Simulation summary

hybrid DFT (HSE06) predicts that NbAg7 in Fm-3m has a formation energy per atom of 0.39 eV per atom. MACE-MPA-0 (machine-learned potential) predicts that Na in #229 has a mean atomic volume of 36.6 Å³ per atom. In experiments on it, the volume is 37.71 Å³/atom (5 K, diffraction).